First-principles data

HSE06 hybrid DFT run on rhombohedral Zn2Pb3S3Se2 (space group R-3m, No. 166) finished: atomic volume = 23.2 Å3/atom
DFT-LDA run on tetragonal TlHSe (space group I4mm, No. 107) finished: atomic volume = 22.5 Å3/atom
DFT (PBEsol) run on CaLaS2 (space group R-3m) finished: atomic volume = 23.3 Å3/atom
r2SCAN+D3(BJ)+SOC run on monoclinic Zn3PdAg (space group C2/c, No. 15) finished: atomic volume = 14.4 Å3/atom
PET-OMAD-S (machine-learned potential) run on orthorhombic Ag2In (space group Cmcm, No. 63) finished: atomic volume = 18.2 Å3/atom
HSE06+D3 run on monoclinic LiScBr4 (space group P2/m, No. 10) finished: atomic volume = 27.9 Å3/atom
AM05 run on rhombohedral HfCu3SeS3 (space group R3m, No. 160) finished: atomic volume = 21.1 Å3/atom
AM05 run on Pt2CuAl (space group Pmmm) finished: atomic volume = 13.5 Å3/atom
rVV10 run on trigonal HgGaSTe (space group P-3m1, No. 164) finished: atomic volume = 26.6 Å3/atom
AM05 run on tetragonal LuTiAl6 (space group P4/mmm, No. 123) finished: atomic volume = 16.6 Å3/atom
DFT (PBEsol) run on orthorhombic B3PAsSb (space group Imm2, No. 44) finished: atomic volume = 14.2 Å3/atom
DFT-LDA run on trigonal HgMg5S3Se3 (space group P3m1, No. 156) finished: atomic volume = 24.0 Å3/atom
DFT-LDA run on trigonal MgZn5Te6 (space group P3m1, No. 156) finished: atomic volume = 27.7 Å3/atom
r2SCAN+SOC run on monoclinic V5Pt (space group C2/m, No. 12) finished: atomic volume = 13.4 Å3/atom
r2SCAN meta-GGA run on tetragonal MgLa2Y (space group P4mm, No. 99) finished: atomic volume = 32.8 Å3/atom
rMS-RPBEl run on A15 Ti3Hg (space group Pm-3n, No. 223) finished: atomic volume = 17.4 Å3/atom; vs experimental value: volume 17.44 Å³/atom (diffraction)
r2SCAN meta-GGA run on CuSc2CrO6 (space group C2/m) finished: atomic volume = 10.8 Å3/atom
vdW-DF-cx run on TiNi (space group Pnma) finished: atomic volume = 13.1 Å3/atom; vs experimental value: TiNi (P21/m): volume 13.64 Å³/atom (diffraction)
r2SCAN+rVV10 run on tetragonal InB4PSb4 (space group I-4, No. 82) finished: atomic volume = 18.9 Å3/atom
DFT (PBEsol) run on tetragonal Ge5S2Se3 (space group I4/mmm, No. 139) finished: atomic volume = 20.5 Å3/atom
HSE06 hybrid DFT run on tetragonal Ti2Ag2Cu2InAl (space group P-4m2, No. 115) finished: atomic volume = 15.9 Å3/atom
PET-MAD-S 1.6 (machine-learned potential) run on SnSi2Ge (space group Cm) finished: atomic volume = 24.2 Å3/atom
r2SCAN+D4 run on trigonal In5AlP4Sb2 (space group P3m1, No. 156) finished: atomic volume = 27.4 Å3/atom
revTPSS run on trigonal AcScTeO6 (space group P312, No. 149), under uniaxial strain of -1% in the [0001] direction finished: atomic volume = 14.8 Å3/atom
SevenNet-l3i5+D3(BJ) (machine-learned potential) run on ScAl2CNO (space group R-3m), +1.5% uniaxial strain along [11-20] finished: atomic volume = 11.1 Å3/atom
MACE-MPA-0 (machine-learned potential) run on trigonal Sc2HfIr2 (space group P-3m1, No. 164) finished: atomic volume = 20.0 Å3/atom
rev-vdW-DF2 run on monoclinic AlBN2 (space group Pm, No. 6), +0.75% (100) biaxial strain finished: atomic volume = 9.7 Å3/atom
vdW-DF2 run on LaCuO2 (space group Pmma) finished: atomic volume = 17.4 Å3/atom; vs experimental value: LaCuO2 (R-3m): volume 18.10 Å³/atom (diffraction)
r2SCAN+SOC run on rutile-type RuO2, under uniaxial strain of +0.5% in the [100] direction finished: atomic volume = 10.4 Å3/atom; vs experimental value: unstrained RuO2 (P42/mnm): volume 10.45 Å³/atom (diffraction)
SCAN run on cubic SrPbFeBiO6 (space group F-43m, No. 216) (remark: not the ground state) finished: atomic volume = 13.5 Å3/atom
r2SCAN meta-GGA run on monoclinic Lu7InO12 (space group Pm, No. 6) finished: atomic volume = 12.0 Å3/atom
SevenNet-0 (machine-learned potential) run on Cd2Zr3O8 (space group C2/m) finished: atomic volume = 14.8 Å3/atom